First-principles data

crystal & space group & case & measured & method & remark & highest Γ-point phonon frequency [cm-1] \\
\hline
YGaAl$_{2}$N$_{4}$ & P3m1 & - & - & DFT-LDA & without LO-TO splitting & 803 \\
vacancy-ordered double perovskite cesium hexachlorostannate(IV) & - & +0.8% uniaxial strain parallel to [001] & unstrained Cs2SnCl6 (vacancy-ordered double perovskite, Fm-3m): highest zone-centre phonon 308 cm⁻¹ (powder, Raman spectroscopy) & GGA-PBEsol & without LO-TO splitting & 293 \\